{"compound": "Al₃In₂N₅", "space_group": "R3̄m, rhombohedral", "method": "r2SCAN+SOC", "remark": "doubtful: it includes the strain energy of another functional's geometry", "formation energy [eV per atom]": -0.69}
{"compound": "InSr₂NaBr₆", "space_group": "R3, rhombohedral", "method": "DFT-r2SCAN", "static dielectric constant": 8.6}
{"compound": "antiperovskite InLa₃C", "method": "DFT-HSE06", "volume [Å³ per atom]": 29.1}
{"compound": "SnCaP₂O₈", "space_group": "C2/m, monoclinic", "method": "r2SCAN+D3(BJ)-ATM", "mean electron effective mass [electron masses]": 0.66}
{"compound": "YLaRbKTe₄", "space_group": "P2/m, monoclinic", "system": "biaxial ε_∥ = +0.8%, (001) plane", "method": "r2SCAN+SOC", "energy relative to the unstrained cell [meV/atom]": 0.858, "mean in-plane stress, positive in tension [GPa]": 0.441}
{"compound": "PtAgWV", "space_group": "Pmmm, orthorhombic", "method": "HSE12s", "volume [Å³ per atom]": 15.0}
{"compound": "Al₂Ba", "space_group": "Fd3̄m, cubic", "method": "OFR2", "formation energy [eV per atom]": -0.27}
{"compound": "Ga₄Co₃Fe", "space_group": "P4/mmm, tetragonal", "method": "DFT-r2SCAN", "remark": "doubtful: the cells may be in different spin or electronic states, so their differences needn't come from the stated change; without LO-TO splitting", "highest zone-center phonon frequency [cm⁻¹]": 255}
{"compound": "ilmenite-type MgGeO3", "space_group": "R-3", "method": "HSE06+BSE", "refractive index at 589 nm with excitons": 1.931, "lab value": "MgGeO3 (phase not stated): refractive index = 1.741 (at 589 nm, least principal value)"}
{"compound": "aluminum (Al)", "space_group": "R3̄m, rhombohedral", "method": "DFT-r2SCAN", "density of states within about 0.4 eV of the Fermi level [states/eV per atom]": 0.209, "highest zone-centre vibration of the computed cell [cm⁻¹]": 431.1}
{"compound": "InZnTi₄O₂", "space_group": "P6̄m2, hexagonal", "method": "DFT-r2SCAN", "density [g/cm³]": 6.175, "mean distance to the nearest neighbour [Å]": 2.290, "lattice constant a [Å]": 3.016, "lattice constant c [Å]": 13.78, "mean distance from the O site to its 6 nearest neighbours [Å]": 2.107}
{"compound": "Pt3Ag2Cu", "space_group": "P-3m1", "method": "DFT-PBEsol", "remark": "without LO-TO splitting", "highest zone-center phonon frequency [cm⁻¹]": 242}
{"compound": "Mg3HgO4", "space_group": "P-6m2", "method": "AM05", "bulk modulus [GPa]": 118}
{"compound": "Ge₃Si₂C", "space_group": "P3m1, trigonal", "method": "PET-OMat-S (machine-learned potential)", "formation energy [eV per atom]": 0.34}
{"compound": "Zr2Ni2GeSi", "space_group": "P4mm", "method": "DFT-HSE06", "calculated band gap [eV]": 0.00}
{"compound": "zincblende mercury telluride", "system": "+3% [111] uniaxial strain, lateral dimensions fixed", "method": "DFT-HSE06", "calculated band gap [eV]": 0.00, "lab value": "unstrained HgTe (zincblende, F-43m): band gap = 0.0 eV (298 K, zero-gap, direct)"}
{"compound": "V₃TaP₂", "space_group": "I4mm, tetragonal", "method": "DFT-PBEsol", "formation energy [eV per atom]": -0.80}
{"compound": "TiTaCo2Si2", "space_group": "Amm2", "method": "DFT-PBEsol", "calculated band gap [eV]": 0.00}
{"compound": "Zn₈SeTe₇", "space_group": "P3m1, trigonal", "system": "biaxial ε_∥ = -2%, (101̄0) plane", "method": "DFT-r2SCAN", "remark": "without LO-TO splitting", "highest zone-center phonon frequency [cm⁻¹]": 232}
{"compound": "MnScAlS2Se2", "space_group": "P1", "method": "BEEF-vdW", "formation energy [eV per atom]": -1.12}
{"compound": "Al₆NP₄As", "space_group": "P3m1, trigonal", "method": "OFR2", "volume [Å³ per atom]": 19.0}
{"compound": "TaAgTlKSe₄", "space_group": "I222, orthorhombic", "system": "using the KTlInTaSe₄ cell parameters", "method": "DFT-HSE06", "calculated smallest direct gap [eV]": 2.113}
{"compound": "Cd₃BeS₂Te₂", "space_group": "Fmm2, orthorhombic", "method": "mBJ", "hole mass (harmonic mean over directions) [m_e]": 0.509}
{"compound": "HgNiYGe₂", "space_group": "I4̄m2, tetragonal", "system": "using the YNiHgSi₂ cell parameters", "method": "DFT-r2SCAN", "remark": "without LO-TO splitting", "highest zone-center phonon frequency [cm⁻¹]": 322}
{"compound": "Al₃P₂As", "space_group": "Pmn2₁, orthorhombic", "method": "SOGGA11-X", "calculated band gap [eV]": 3.75}
{"compound": "zinc metasilicate (ZnSiO₃)", "space_group": "Pm3̄m, cubic", "method": "MACE-MPA-0 (machine-learned potential)", "longitudinal speed of sound in a polycrystal [km/s]": 8.379, "transverse speed of sound in a polycrystal [km/s]": 4.679, "elastic Debye temperature [K]": 750.3}
{"compound": "InPtRhTi", "space_group": "I4̄m2, tetragonal", "method": "r2SCAN+SOC", "volume [Å³ per atom]": 15.8}
{"compound": "K₃SbTe₃", "space_group": "R3m, rhombohedral", "method": "MS2", "volume [Å³ per atom]": 39.4, "lab value": "K3SbTe3 (P213): volume = 40.09 Å³/atom (diffraction)"}
{"compound": "Na3AuO", "space_group": "Pm-3m", "system": "+3% biaxial strain in the (001) plane, other dimensions held", "method": "MACE-MPA-0 (machine-learned potential)", "energy relative to the unstrained cell [meV/atom]": 9.358, "mean in-plane stress, positive in tension [GPa]": 2.293}
{"compound": "Al₂RbCsS₄", "space_group": "C2, monoclinic", "method": "DFT-r2SCAN", "calculated band gap [eV]": 3.95}
{"compound": "Zr3TiC", "space_group": "Pm-3m", "method": "DFT-r2SCAN", "volume [Å³ per atom]": 19.0}
{"compound": "Nb₃ZrC₂N₂", "space_group": "P4/mmm, tetragonal", "method": "DFT-PBEsol", "elastic constant C33 [GPa]": 711.5, "elastic constant C44 [GPa]": 151.7, "Poisson's ratio (Hill average)": 0.240, "longitudinal speed of sound in a polycrystal [km/s]": 8.449, "transverse speed of sound in a polycrystal [km/s]": 4.944, "elastic Debye temperature [K]": 731.4}